[HSE06] trigonal barium lanthanum oxide (BaLa2O3) [P-3m1]: D(E) averaged from about 0.2 eV below to about 0.2 eV above EF = 0.260 states/eV per atom
[PBEsol] triclinic Na2HgBr2I2 [P1]: CBM effective mass = 0.44 m_e
[LDA] tetragonal calcium silver copper silicide (CaAgCuSi2) [I-4m2] (remark: without LO-TO splitting): highest phonon wavenumber at q = 0 (without LO–TO splitting) = 450 cm^-1
[LAK] rhombohedral zirconium arsenide (ZrAs) [R3m]: D(E) averaged from about 0.2 eV below to about 0.2 eV above EF = 0.247 states/eV per atom, mean carrier speed at the Fermi energy = 3.222 10⁵ m/s
[LDA] orthorhombic Pd-Cd compound PdCd [Pnma]: V/N = 16.0 Å³/atom; vs expt.: PdCd (P4/mmm): volume 16.64 Å³/atom (diffraction)
[r²SCAN] chalcopyrite CuAlSe2, (100)-plane biaxial strain: -2%: lowest q = 0 optical phonon frequency ν_opt (minus sign if imaginary) = 60.73 cm^-1, direction-averaged optical dielectric constant = 6.952, polarization-averaged long-wavelength refractive index = 2.637; vs expt.: unstrained CuAlSe2 (I-42d): electronic permittivity 6.3 (298 K, from refractive index squared); unstrained CuAlSe2 (chalcopyrite, I-42d): refractive index 2.6
[LDA] K2ZrTaO6 [Fm-3m]: heat of formation = -2.92 eV per atom
[PET-OMAD-S (machine-learned potential)] rhombohedral GaAlB2N4 [R3m], (0001)-plane biaxial strain: +0.5%: energy difference ΔE with respect to the unstrained lattice = 0.716 meV/atom, average in-plane stress (tensile positive) = 2.718 GPa
[LDA] tetragonal Na2Ag2Br3I [P4/mmm] (remark: doubtful: the gap is so narrow that the bands may be inverted): direction-averaged hole mass mh (harmonic mean) = 0.386 m_e
[vdW-DF2] monoclinic strontium oxide (SrO4) [C2/c]: V/N = 13.3 Å³/atom
[PET-OMAD-S+D3(BJ) (machine-learned potential)] monoclinic SnHfSi2O8 [P2/m]: B0 = 253 GPa
[B3PW91] rhombohedral zinc cadmium tin oxide (ZnCdSn2O6) [R3]: calculated min. direct gap = 2.955 eV
[rVV10] OsTlOCl4 [C2/m], +3% biaxial strain in the (100) plane, other dimensions held (remark: without LO-TO splitting): highest phonon wavenumber at q = 0 (without LO–TO splitting) = 548 cm^-1
[HSE06] tetragonal Sc-Ni-Ag compound Sc2NiAg [P4/mmm] (remark: doubtful: it includes the strain energy of another functional's geometry): heat of formation = -0.40 eV per atom
[r²SCAN] hexagonal Pt-Zn compound Pt3Zn [P-6m2]: heat of formation = -0.27 eV per atom
[r²SCAN] orthorhombic hafnium selenide (HfSe2) [Fddd]: calculated band gap = 0.79 eV; vs expt.: HfSe2 (1T octahedral layered, P-3m1): band gap 1.13 eV